[HSE06] CSi (space group P3m1): theoretical minimum direct band gap = 3.925 eV; vs measured: CSi (cubic, F-43m): smallest direct gap 6.0 eV (300 K)
[PBE+D3(BJ)] TaTe₄Zr (space group P2/m), cell parameters taken from TaPtTe₄: D(E) averaged from about 0.2 eV below to about 0.2 eV above EF = 0.628 states/eV per atom
[SevenNet-l3i5 (machine-learned potential)] tetragonal Mo2B (space group I4/mcm): volume per atom = 12 Å³ per atom; vs measured: volume 12.15 Å³/atom (diffraction)
[HSE06@PBE] trigonal Se (space group P3₂21), -1.5% [112̄0] uniaxial strain: theoretical minimum direct band gap = 1.656 eV; vs measured: unstrained Se (P3221): smallest direct gap 1.95 eV (at an unstated temperature)
[PBEsol] Cu6Hg3As4S12 (space group R3), -1% uniaxial strain along [0001]: harmonic mean of the directional hole effective masses = 0.213 mₑ, energy relative to the unstrained structure = 0.537 meV per atom, uniaxial stress σ (positive in tension) = -0.854 GPa
[r2SCAN] rock salt CNb: D(E) averaged from about 0.2 eV below to about 0.2 eV above EF = 0.354 states/eV per atom, mean Fermi speed = 8.436 10⁵ m/s
[LDA] CdPbSSe (space group R3m): electron band mass = 0.21 mₑ
[RPBE] Ni2AgSn (space group Fm-3m): volume per atom = 15 Å³ per atom
[PBE] F₄MgSr (space group Cmc2₁), +2% isotropic strain within the (001) plane: electron band mass = 0.55 mₑ
[PBE] Na4LiBr5 (space group I4/mmm), -0.5% uniaxial strain along [001]: lowest zone-center optical phonon frequency (negative if imaginary) = -103.2 1/cm, mean electronic dielectric constant ε∞ = 2.919
[PBEsol] Se₂Si (space group C2), -2% isotropic strain within the (001) plane: volume per atom = 30 Å³ per atom; vs measured: unstrained Se2Si (Ibam): volume 28.25 Å³/atom (diffraction)
[GFN1-xTB (tight binding)] Ge3C (space group P21/m): theoretical VBM–CBM gap = 0.0 eV
[PBEsol] LiO₆TiV₂ (space group Cm), -1.6% isotropic strain within the (100) plane: largest single-site spin moment (m_max) = 1.389 μ_B, energy relative to the unstrained structure = 0.573 meV per atom, average in-plane stress (tensile positive) = -1.221 GPa
[PBEsol] InN₂Y (space group R3̄m): theoretical minimum direct band gap = 1.642 eV
[PBE] BiBr₆V, sheet, uniaxial Δa/a0 = +2%, with a the shortest lattice vector: largest single-site spin moment (m_max) = 1.928 μ_B, energy relative to the unstrained structure = 0.813 meV per atom, uniaxial stress (tension positive) = 0.254 N/m
[LDA] omega-phase Ti: lowest zone-center optical phonon frequency (negative if imaginary) = 136.5 1/cm
[r2SCAN+rVV10] O₆SrZr₃ (space group P4/mmm): D(EF) = 0.557 states/eV per atom
[MACE-MPA-0 (machine-learned potential)] BGdNi₃ (space group Pm3̄m): volume per atom = 13 Å³ per atom
[RPBE] Hf₂N₅V₃ (space group R3̄m): D(E) averaged from about 0.2 eV below to about 0.2 eV above EF = 0.662 states/eV per atom
[PET-OMAD-S (machine-learned potential)] Cl₃InNa₂ (space group P3̄m1): volume per atom = 25 Å³ per atom
[RPBE] Ga₂N₅Sc₂Y (space group R3m) (remark: doubtful: it includes the strain energy of another functional's geometry): E_form = -0.9 eV per atom
[LDA] Zr2N2ClBr, sheet (remark: doubtful): IP = 6.3 eV
[PET-MAD-S 1.6 (machine-learned potential)] Al₈GaInP₁₀ (space group Cm): lowest zone-center optical phonon frequency (negative if imaginary) = 64.88 1/cm
[PBEsol] LiO₄PZn (space group I4̄), -1% [001] uniaxial strain: electron band mass = 0.53 mₑ